DFT results

Compound	Symmetry	Case	Theory	Remark	Enthalpy of formation [eV/atom]	observed
Pb3Sn2Se2Te3	Imm2	-	SCAN	doubtful: it includes the strain energy of another functional's geometry	-0.38	-
monoclinic CsCrP₂Te₇	C2	-	SCAN	doubtful: it includes the strain energy of another functional's geometry	-0.21	-
Sc4Se2Te3S	-	sheet	PET-OMAD-S (machine-learned potential)	-	-1.43	-
trigonal InGaSe₂	P3m1	-	MACE-MPA-0+D3(BJ) (machine-learned potential)	-	-0.53	-
Hg2Mg5ZnS4Te4	P1	-	MACE-MPA-0+D3(BJ) (machine-learned potential)	-	-0.77	-
In2SeS	Pmn21	-	PET-OMat-S+D3(BJ) (machine-learned potential)	doubtful: it relaxed to a cell whose proportions differ from the given one's by over 8%	-0.55	-
Mg3Cd	Pm-3m	-	PBE+D3(BJ)	doubtful: it includes the strain energy of another functional's geometry	-0.07	Mg3Cd (D019, P63/mmc): formation enthalpy -22 kJ/mol
orthorhombic Ta₂VC₃	Immm	-	PBE	doubtful: it includes the strain energy of another functional's geometry	-0.56	-
trigonal HfZr₂Se₆	P3̄1m	-	LDA	-	-1.41	-
monoclinic Mg₄SSeTe₂	Pm	-	RPBE	doubtful: it includes the strain energy of another functional's geometry	-1.07	-
monoclinic Sb₄S₃Te₃	Cm	2D form, thickness 1 layer	rev-vdW-DF2	doubtful: it includes the strain energy of another functional's geometry	-0.13	-
orthorhombic TaW	Cmmm	-	PET-OMAD-S (machine-learned potential)	-	-0.05	-
monoclinic FeCo₂Ni₅	Pm	-	MACE-MPA-0 (machine-learned potential)	-	-0.01	-
monoclinic bismuth(III) bromide	C2/m	-	LDA	doubtful: it includes the strain energy of another functional's geometry	-1.01	BiBr3 (P21/c): formation enthalpy -0.715 eV per atom (at 298 K)
monoclinic Hf₂S₃Se	Cm	-	MACE-MPA-0+D3(BJ) (machine-learned potential)	-	-1.62	-
orthorhombic HfTiNbN₃	Imm2	-	PBE	doubtful: it includes the strain energy of another functional's geometry	-1.46	-